GeBi4Te7 (P-3m1), -0.8% uniaxial strain along [11-20] by optB86b-vdW => volume 33.2 Å³/atom
La2NiN2 (I4/mmm, tetragonal) by r²SCAN => volume 17.0 Å³/atom
cesium hexachloropalladate (Cs2PdCl6) (Fm-3m, cubic) by r²SCAN => volume 30.4 Å³/atom
CaCu2SiS4 (I-42m, tetragonal) by SevenNet-0 (machine-learned potential) => volume 19.8 Å³/atom
ScZnIn (F-43m, cubic) by WC => volume 20.6 Å³/atom
VWTiRu (F-43m, cubic) by OFR2 => volume 14.3 Å³/atom
carbon (C) (Fd-3m, cubic), -1.2% uniaxial strain along [111] by PBEsol => volume 5.5 Å³/atom [expt.: unstrained C (Fd-3m): volume = 5.67 Å³/atom (303 K, diffraction)]
selenium(VI) oxide (SeO3) (P2_1/c, monoclinic) by HSE06+D3(BJ) => volume 14.7 Å³/atom [expt.: SeO3 (P-421c): volume = 15.32 Å³/atom (diffraction)]